Calculations on LiAu8 (space group I4/mmm) (fixed Pt8Li cell) with HISS yield a density of states N(E) averaged over approximately EF ± 0.2 eV of 0.190 states/eV per atom.
With DFT (r2SCAN), we obtain for Ga4CdSb4S (space group R3m) (uniaxial strain ∥ [11-20]: +0.8%) a strain energy Es of 0.419 meV/atom and a longitudinal stress in uniaxial tension (+) or compression (−) of 0.662 GPa.
Calculations on InAlAg2O4 (space group P2/m) with revM11 yield a theoretical electronic band gap of 8.00 eV.
Calculations on ZnPt2Sc (space group P4/mmm) with DFT (r2SCAN) yield an E_f of -1.04 eV atom⁻¹.
Calculations on PtCu3Ag3 (space group Cmcm) (ε_biax = -0.5% in the (100) plane) with EAM (force field) yield a strain energy Es of 0.242 meV/atom and a mean biaxial stress (tension positive) of -0.555 GPa.
Calculations on a two-dimensional (2D) nanosheet of AlScCl6 (+3% in-plane biaxial strain) with SCAN yield an ionization energy of 8.54 eV.
Calculations on BiYO4 (space group I4_1/amd) (ε_biax = -0.8% in the (001) plane) with r²SCAN-L yield a theoretical Eg (direct) of 1.117 eV.
Calculations on PbSn5Se8 (space group C2/m) with DFT (r2SCAN) yield a density of states N(E) averaged over approximately EF ± 0.4 eV of 0.444 states/eV per atom.
With DFT (LDA), we obtain for Sn2VTiS8 (space group P2/m) (remark: doubtful: it includes the strain energy of another functional's geometry) an E_f of -0.86 eV atom⁻¹.
With DFT (PBEsol), we obtain for YbLiSe2 (space group R-3m) (remark: doubtful; 4f levels left out) a theoretical electronic band gap of 1.46 eV.
Calculations on Sn2MgCaO6 (space group Pmn2_1) with MACE-MPA-0 (machine-learned potential) yield a volume per atom of 12.1 Å3/atom.
With DFT (r2SCAN), we obtain for AlGa2N3 (space group Cm) (Cm ordered phase, 50% dissimilar pairs) a theoretical Eg (direct) of 3.110 eV. As measured, AlGa2N3 (alloy, P63mc) has a band gap of 4.09 eV (film, photoluminescence peak).
Calculations on Nb8Ni3Ru (space group C2/m) with HISS+SOC (remark: doubtful: it relaxed to a cell whose proportions differ from the given one's by over 8%) yield a density of states N(E) averaged over approximately EF ± 0.4 eV of 0.670 states/eV per atom.
With PET-OMAD-S (machine-learned potential), we obtain for SnMg4Sr4Sb3 (space group Pm) a volume per atom of 28.8 Å3/atom.
Calculations on plumbous oxide (PbO) (space group Fm-3m) with DFT (r2SCAN) yield a K0 of 100 GPa. When PbO (phase not stated) is measured, the bulk modulus is 23.1 GPa.
With PBEsol+SOC, we obtain for InRhCo2C (space group P4/mmm) (on the lattice of MgRhCo2C) a theoretical electronic band gap of 0.00 eV.
Calculations on C10F8 (space group P2_1/c) with rev-vdW-DF2 yield a theoretical Eg (direct) of 2.950 eV.
Calculations on Zr2LaGe (space group Cmcm) with DFT (r2SCAN) yield a K0 of 64 GPa.
With hybrid DFT (HSE06), we obtain for CrTa2Te6 (space group C2/m) (remark: doubtful: it includes the strain energy of another functional's geometry) an E_f of -0.40 eV atom⁻¹.
With SevenNet-l3i5 (machine-learned potential), we obtain for Al3Rh (space group P6_3/mmc) an E_f of -0.67 eV atom⁻¹.
Calculations on C6H6N4O2 (space group P-1) (ε_biax = +2% in the (100) plane) with r²SCAN+D3(BJ) yield a volume per atom of 9.2 Å3/atom. Experimentally, unstrained C6H6N4O2 (P-1) has a volume of 9.31 Å³/atom (153 K, diffraction).
Calculations on Sn2Si4C5Ge (space group Pmm2) (at p = 5 GPa) with hybrid DFT (HSE06) yield a volume per atom of 13.0 Å3/atom.
With DFT (r2SCAN), we obtain for Nb4Ta3Hf (space group Cmmm) a volume per atom of 18.5 Å3/atom.
With vdW-DF-cx, we obtain for TaIrGe (space group P-43m) a density of states N(E) averaged over approximately EF ± 0.4 eV of 0.450 states/eV per atom.
With DFT (r2SCAN), we obtain for Zr3W2C5 (space group R-3m) a density of states N(E) averaged over approximately EF ± 0.2 eV of 0.256 states/eV per atom.
With PET-MAD-S 1.6 (machine-learned potential), we obtain for Rb2NbI6 (space group Fm-3m) (remark: without LO-TO splitting) an ω_max(Γ) of 175 cm^-1.
With HSE06+D3, we obtain for carbon diselenide (CSe2) (space group Cmce) an a-axis length of 6.983 Å, a b lattice parameter of 5.968 Å, a lattice parameter c of 9.489 Å, a D_calc of 2.855 g/cm3 and a nearest-neighbor distance averaged over all atoms of 1.688 Å.
With DFT (r2SCAN), we obtain for SnCu8Ge (space group P422) a density of states N(E) averaged over approximately EF ± 0.2 eV of 0.236 states/eV per atom.
With DFT (r2SCAN), we obtain for Ga2In2P3As (space group Pm) a me* of 0.08 m₀.
Calculations on nickel disulphide (NiS2) (space group R-3m) with rVV10 yield a theoretical electronic band gap of 0.00 eV. In the lab, NiS2 (vaesite, Pa-3) shows a band gap of 0.3 eV (300 K, approximate value).
Calculations on Hg6PbMgSe8 (space group Pm) with DFT (r2SCAN) yield a me* of 0.20 m₀.
With PBEsol+SOC, we obtain for TiCsI3 (space group P6_3/mmc) a net spin moment of 0.28 μB/atom.